Compound; Space group; Case; lab value; Functional; Remark; Result
AsMg3P; Cmme, #67; -3% (100) biaxial strain; -; DFT (PBE); -; "d_max from As to its first coordination shell 2.664 Å; relative change in the (100) interplanar spacing 1.799 %"
Al2Cu; P-3m1, #164; +4.5% (11-20) biaxial strain; unstrained Al2Cu (I4/mcm): volume 14.96 Å³/atom (diffraction); EAM (force field); doubtful: it relaxed to a cell whose proportions differ from the given one's by over 8%; volume per atom 15.9 Å³/atom
Cl2H4MgO2; C2/m, #12; sheared by +2.25% between the [001] and [010] axes; -; DFT (PBE); -; "lowest optical phonon frequency at Γ (imaginary shown as negative) 56.14 cm^-1; mean high-frequency relative permittivity 2.459; n∞ (orientational average) 1.568"
B2Ga3N6Sb; P3m1, #156; -; -; rev-vdW-DF2; -; formation energy per atom 0.15 eV per atom
Ca2CdGeO5; Pmm2, #25; sheared by +1.5% between the [100] and [001] axes; -; LAK; -; calculated smallest direct gap 2.078 eV
Hf2S5Se3Zr2; -; nanosheet, strained -1.5% along both in-plane axes; -; DFT (PBE); -; me* 0.36 mₑ
Hg3S2Se; P3m1, #156; using the Cd3S2Se cell parameters; -; DFT (PBE); doubtful; "elastic stiffness c44 11.47 GPa; Poisson's ratio νH in the Hill approximation 0.396; longitudinal wave velocity of the polycrystalline aggregate 3.102 km s⁻¹; speed of sound (shear waves, polycrystal) 1.290 km s⁻¹; θD from elastic constants 144.3 K"
In4Sb3P; P-43m; -; -; DFT (PBEsol); -; volume per atom 32.2 Å³/atom